DFT results

Compound; Space group; Functional; Elastic constant C33 [GPa]; Elastic constant C44 [GPa]; Elastic constant C66 [GPa]; experiment
ZrSiS; P4/nmm; revPBE+D3; 248; 96.0; 152; -
layered perovskite Sr2RuO4; #139; LAK; 243; 66.5; 57.1; C33 = 257.2 GPa (tetragonal layered perovskite, single crystal, 4 K, resonant ultrasound spectroscopy), C44 = 65.7 GPa (300 K, resonant ultrasound spectroscopy), C66 = 65.5 GPa (tetragonal layered perovskite, single crystal, 4 K, resonant ultrasound spectroscopy)